PBEsol predicts that LiBSnO4 (I-4) has a computed Eg^dir of 3.131 eV. PBEsol+SOC gives TiPtAl2 (Fm-3m) a net magnetization of 0.52 μ_B/atom. PET-MAD-S 1.6 (machine-learned potential) gives CsBeAs (P63/mmc) a Debye temperature from elastic constants of 283.6 K. DD-r2SCANH predicts that zinc blende aluminum nitride (P = 1.5 GPa) has a computed Eg^dir of 6.551 eV. Experimentally, AlN (F-43m) has a smallest direct gap of 5.93 eV (film, spectroscopic ellipsometry). SOGGA predicts that roquesite (copper indium sulfide) (+3% biaxial strain parallel to (001)) has an average volume per atom of 20.9 Å³ per atom. Experiment gives unstrained CuInS2 (I-42d) a volume of 21.04 Å³/atom (diffraction). PBEsol gives Si4GeSn3 (P-43m) (remark: without LO-TO splitting) a highest phonon wavenumber at q = 0 (without LO–TO splitting) of 356 cm-1. PET-MAD-S 1.6 (machine-learned potential) gives In2SnS (R-3m) a lowest optical phonon frequency at Γ (imaginary shown as negative) of 68.15 cm-1. r2SCAN predicts that ScHf2Zr2 (C2/m) has an average volume per atom of 23.0 Å³ per atom. PET-OMAD-S (machine-learned potential) predicts that TaRu2Ti (Fm-3m) has a GH of 76.67 GPa, a Hill-averaged Young's modulus of 207.1 GPa, an elastic stiffness c11 of 316.3 GPa, an elastic stiffness c12 of 188.9 GPa, an elastic stiffness c44 of 86.78 GPa and a Poisson's ratio (Voigt–Reuss–Hill average) of 0.351. r2SCAN predicts that ordered In1.5Al0.5Se3 (R3) (+1.5% biaxial strain parallel to (0001)) (remark: without LO-TO splitting) has a highest phonon wavenumber at q = 0 (without LO–TO splitting) of 243 cm-1. PBEsol gives MgCd5S6 (Cm) (-1.2% biaxial strain in the (010) plane) a lowest optical phonon frequency at Γ (imaginary shown as negative) of 41.19 cm-1, a relative permittivity εr (electronic contribution, averaged over directions) of 5.862 and a static refractive index n(0) averaged over directions of 2.421. PBEsol predicts that HfSc3Ir2 (Fmm2) has a lowest optical phonon frequency at Γ (imaginary shown as negative) of 95.72 cm-1. PET-OMat-S+D3(BJ) (machine-learned potential) predicts that InGa3Te3Se (P3m1) has an elastic stiffness c44 of 10.35 GPa and a Poisson's ratio (Voigt–Reuss–Hill average) of 0.254. HSE06 gives Li3Tl (Fm-3m) (+1% biaxial strain parallel to (111)) an average volume per atom of 18.7 Å³ per atom. Experimentally, unstrained Li3Tl (Fm-3m) has a volume of 18.55 Å³/atom (diffraction). AM05 gives Ti2ZnN (P63/mmc) (uniaxially strained by +2.4% along [1-100]) a computed Eg of 0.00 eV. PBEsol predicts that Ag4OSe (P4mm) (remark: doubtful: the gap is so narrow that the bands may be inverted) has a me* of 0.15 m0.